crystal, space group, system, experimental value, theory, remark, result
CdAg2GeS4, "Pna2_1, No. 33", aluminum dopant on a germanium site, -, "the study of a defect (r²SCAN, against HSE06's band edges)", -, mid-gap defect formation energy in the most favourable chemical-potential limit 0.32 eV
hexagonal perovskite Ta4Ba5O15, -, -, -, r2SCAN, -, crystal density 7.94 g/cm3; formation energy with respect to competing phases -41 meV per atom; cohesive energy Ec 6.84 eV atom⁻¹
Li3Cr2VO6, C2/m, -, -, r²SCAN+U, the magnetic order is undecided, net magnetic moment μ 0.33 Bohr magnetons per atom
SrBPO5, P3121, -, -, "r²SCAN+U ΔSCF, scaled to measurement", -, "estimated E_abs (Ce³⁺, lowest 4f→5d) 4.51 eV"
TmRh3B, Pm-3m, -, "saturation moment per atom 1.16 μB (polycrystal, magnetization at 2 K in 120 kOe)", r2SCAN, 4f moments left out; the magnetic order is undecided, highest magnetic moment on any atom 0.16 μB; magnetization 0.07 T; magnitude of the spin polarisation of the Fermi-level density of states 6 %; E(lowest non-FM order) − E(FM) 2 meV per magnetic atom
Ba2Ni2Si, R-3m, -, -, r2SCAN, -, crystal density 5.12 g/cm3; formation energy with respect to competing phases 33 meV per atom; cohesive energy Ec 3.94 eV atom⁻¹; density of states at the Fermi level 0.93 per eV per atom
manganese gallium silicide (MnGaSi), "I4mm, No. 107", -, -, r2SCAN, -, E_form -0.07 eV atom⁻¹
UPb2TeO8, "P2_1/c, No. 14", -, -, r²SCAN+rVV10, -, net magnetic moment μ 0.00 Bohr magnetons per atom
L12 Al3Gd(111) surface, -, -, -, r2SCAN, -, WF 3.87 eV
B20 cobalt monosilicide(201) surface, -, spin polarization neglected, -, r2SCAN, -, surface energy σ 2.25 J/m2
bismuth indium sulfide (BiInS2), "Cmcm, No. 63", (122) surface plane, -, r²SCAN+rVV10, -, surface energy σ 0.35 J/m2
neodymium palladium silicide (NdPd2Si), "Pnma, No. 62", (011) surface plane, -, r2SCAN, -, WF 2.59 eV
Y2Rh2Zn, Immm, -, -, r²SCAN+rVV10, -, net magnetic moment μ 0.00 Bohr magnetons per atom
Co2(AsO4)(OH) (cobalt hydroxyarsenate), "Pnnm, No. 58", -, -, r²SCAN+U, -, E_form -1.39 eV atom⁻¹
Zr4Ga3Ge, Pmm2, -, -, r2SCAN, -, equilibrium crystal shape (ECS) elongation 1.06; Wulff shape flatness 1.01; Wulff-averaged surface energy 1.72 J/m2; energy of formation of a 5 nm nanocrystal -0.522 eV atom⁻¹; sphericity of the equilibrium crystal shape 0.91
magnesium beryllium tin phosphide (MgBeSn2P4), "I-4, No. 82", copper interstitial defect, -, "r²SCAN, against HSE06's band edges", -, "donor ionization energy ΔED from the conduction band edge 0.13 eV; acceptor charge transition level referenced to the VBM 1.74 eV; deepest defect transition level, from the nearer of the VBM and CBM 0.13 eV"